Simulation summary

Compound; Space group; Case; Method; Remark; Result; observed
hexagonal Rh₄Co₅Ni intermetallic; P-6m2; uniaxial [11-20] strain of +2%; PBEsol; -; "unit cell dimension a 2.587 Å; c 20.37 Å; calculated density 10.62 g/cm³; average nearest-neighbour interatomic distance 2.477 Å; shortest Ni–neighbor distance in the first coordination shell 2.435 Å; largest Ni–ligand distance in the first coordination shell 2.639 Å"; -
orthorhombic Sr₂CuPAs; Cmc2₁; -; PBEsol; -; "average DOS within approximately ±0.2 eV of the Fermi level 0.584 states/eV per atom; Hill shear modulus 21.42 GPa; E_Hill 55.49 GPa; polycrystalline Poisson's ratio ν (Hill average) 0.295; longitudinal sound speed in the polycrystalline material 4.055 km/s; polycrystalline transverse sound velocity 2.186 km/s"; -
rhombohedral mercury zinc telluride Hg₃Zn₄Te₇; R3m; R3m-ordered, unlike-pair fraction 43%; r2SCAN; -; effective mass of electrons 0.05 m_e; -
C2H9N4O4As; Cc; at 1.5 GPa; HSE06+BSE; -; "binding energy of the first direct exciton 2.351 eV; photon energy of the first optically allowed exciton resonance 4.992 eV; refractive index at 589 nm including excitonic effects 1.798"; -
monoclinic zinc magnesium tungsten oxide Zn₂MgWO₆; P2₁/c; -; r2SCAN; -; average volume per atom 10 Å3/atom; -
rhombohedral rubidium potassium copper phosphide RbK₂Cu₃P₂; R-3m; -; r²SCAN+rVV10; doubtful; effective mass of electrons 0.38 m_e; -
AgZnPS2O2; C2; -; WC; -; directionally averaged hole effective mass (harmonic mean) 1.056 m_e; -
orthorhombic LiCuAg₃Zn₄ intermetallic; Imm2; ε_biax = +1% in the (010) plane; HISS; -; average volume per atom 15 Å3/atom; -
tetragonal Y₃Rh₂Pt intermetallic; P4/mmm; -; PBEsol; -; average volume per atom 20 Å3/atom; -
monoclinic tritin tetroxide; P2₁/c; uniaxial [001] strain of +0.75%; r²SCAN+rVV10; -; "unit cell dimension a 8.112 Å; lattice constant b 4.822 Å; c 5.804 Å; calculated density 6.165 g/cm³; average nearest-neighbour interatomic distance 2.071 Å; shortest O–neighbor distance in the first coordination shell 2.068 Å"; -
tetragonal copper indium antimonide CuInSb; I4mm; -; r²SCAN+SOC; doubtful; mean carrier speed at the Fermi energy 9.252 10⁵ m/s; -
monoclinic MeCN; P2₁/c; under an applied pressure of 6 GPa; HSE06+D3(BJ); -; calculated Eg 7.4 eV; -
hexagonal MnGa₂Al₆ intermetallic; P-62m; P-62m-ordered, unlike-pair fraction 0%; SOGGA; -; average volume per atom 15 Å3/atom; -
U2W; I4/mmm; -; HSE06; -; formation energy from the elements 0.2 eV atom⁻¹; -
Co2Pd2Pt; I4mm; on the lattice of Co2Pd2Ni; LDA; doubtful; "magnetocrystalline anisotropy K per atom (K > 0 for an easy axis) 0.052 meV atom⁻¹; volumetric magnetocrystalline anisotropy Kmc (positive for easy axis, negative for easy plane) 0.712 MJ/m³"; -
rhombohedral aluminium carbide; R-3m; sheared by +1.12% between the [0001] and [11-20] axes; DD-RSH-CAM; -; calculated lowest direct bandgap 3.034 eV; -
monoclinic ordered GeS₀.₂Te₀.₈; C2/m; -; PET-MAD-S 1.6 (machine-learned potential); -; "Hill shear modulus 36.47 GPa; E_Hill 88.94 GPa; polycrystalline Poisson's ratio ν (Hill average) 0.219; longitudinal sound speed in the polycrystalline material 4.130 km/s; polycrystalline transverse sound velocity 2.476 km/s; Debye temperature derived from elastic moduli 277.9 K"; -
orthorhombic LaCoRhPt₃ intermetallic; Imma; -; HSE06; not the ground state; formation energy from the elements -0.8 eV atom⁻¹; -
tetragonal strontium zirconium tantalum oxide Sr₂ZrTaO₆; I4/m; -; SevenNet-0 (machine-learned potential); without LO-TO splitting; top zone-centre optical mode 665 cm-1; -
tetragonal copper yttrium sulfide CuYS₂; P-4m2; -; LAK; -; median photon energy hν for optical transitions 5.506 eV; -
rhombohedral sodium beryllium zinc phosphide NaBe₂Zn₂P₃; R3m; R3m-ordered, unlike-pair fraction 50%; PBEsol; -; average volume per atom 16 Å3/atom; -
orthorhombic hafnium germanate; Cmmm; -; SevenNet-0+D3(BJ) (machine-learned potential); -; incompressibility 215 GPa; HfGeO4 (I41/a): bulk modulus 242 GPa (high-pressure angle-dispersive powder X-ray diffraction)
orthorhombic UH₂O₄; Cmce; ε_biax = +2% in the (100) plane; r2SCAN; -; "unit cell dimension a 4.195 Å; lattice constant b 10.52 Å; c 7.036 Å; calculated density 6.505 g/cm³; average nearest-neighbour interatomic distance 1.322 Å; perpendicular strain ε⊥ along the (100) normal -0.857 %"; "UH2O4 (Cmce): a = 4.242, b = 10.302, c = 6.868 Å (single crystal, single-crystal X-ray diffraction, on the paper's own axes); unstrained UH2O4 (α, Cmce): density 6.73 g/cm³"
monoclinic BiSbSeTe₂; C2; under an applied pressure of 3 GPa; B3LYP; -; calculated Eg 0.0 eV; -